compound	space group	system	expt.	method	remark	volume per atom [A^3/atom]
ZnCd5Te6	P31m	+2% biaxial strain in the (0001) plane	-	r²SCAN	-	35
Na2S	P63/mmc, No. 194	-	Na2S (Fm-3m): volume = 23.39 Å³/atom (diffraction)	MACE-MPA-0 (machine-learned potential)	-	21
monoclinic Ga2O3	-	biaxially strained by +2.4% in the (001) plane	unstrained Ga2O3 (C2/m): volume = 10.44 Å³/atom (273 K, diffraction)	PBEsol	-	11
MnCuO2	C2/m, No. 12	+0.75% strain applied along the [010] axis	unstrained MnCuO2 (C2/m): volume = 11.38 Å³/atom (diffraction)	PBEsol	-	11
Sn2CuCo	P-3m1, No. 164	biaxially strained by -0.8% in the (11-20) plane	-	PET-OMat-S (machine-learned potential)	-	18
Pt3Co2Si10	I4/mmm, No. 139	-	-	PBEsol	-	14
Ti2LaKO6	Amm2, No. 38	-2% strain applied along the [001] axis	-	MACE-MPA-0+D3(BJ) (machine-learned potential)	doubtful	12
LaRhGe3	I4mm	-2.4% biaxial strain in the (110) plane	-	MACE-MPA-0 (machine-learned potential)	-	20
Ga2Sb2Se3Te3	Cm	-	-	LDA	-	27
NiPtCo2Ge8	C2/m, No. 12	biaxially strained by +0.8% in the (001) plane	-	PET-OMat-S (machine-learned potential)	-	16
CdBi4Te7	P-3m1	at 4 GPa	-	rev-vdW-DF2	-	31
Co4NbTi	Pmma, No. 51	biaxially strained by +1.6% in the (010) plane	-	PET-OMat-S (machine-learned potential)	-	13
rock-salt GaN	Fm-3m, No. 225	-	GaN (P63mc): volume = 11.52 Å³/atom (diffraction)	GFN1-xTB (tight binding)	-	11
beta-Si3N4	-	-1.6% strain applied along the [0001] axis	unstrained Si3N4 (P63/m): volume = 10.39 Å³/atom (150 K, diffraction)	GFN1-xTB (tight binding)	-	11
SnMgGe2Sb4	Cm, No. 8	+1.5% strain applied along the [010] axis	-	LDA	-	25
WHfO4	P4/mmm, No. 123	-	-	PET-MAD-S 1.6 (machine-learned potential)	-	10
Fe2KAs2	I4/mmm, No. 139	-	-	SevenNet-0 (machine-learned potential)	-	20
VFeRu2	Fm-3m, No. 225	-	-	PET-OMat-S (machine-learned potential)	-	13
ordered Ba0.5Sr0.5HfO3	Fm-3m, No. 225	biaxially strained by +1.6% in the (110) plane	-	MACE-MPA-0 (machine-learned potential)	-	15
MoAs	P63/mmc, No. 194	-	-	SevenNet-0 (machine-learned potential)	-	16
PdMgF4	Cmmm, No. 65	-	-	PBE	-	13
AgBiCl4	C2/m	-	-	PBE+D3(BJ)	-	28
Ru3LaSi2	P6/mmm, No. 191	at 12 GPa	Ru3LaSi2 (P63/m) at ambient pressure: volume = 16.55 Å³/atom (diffraction)	CHGNet 0.3.0 (machine-learned potential)	-	16
Mg3Cd5Se2Te6	R3m	-	-	PET-OMat-S (machine-learned potential)	-	34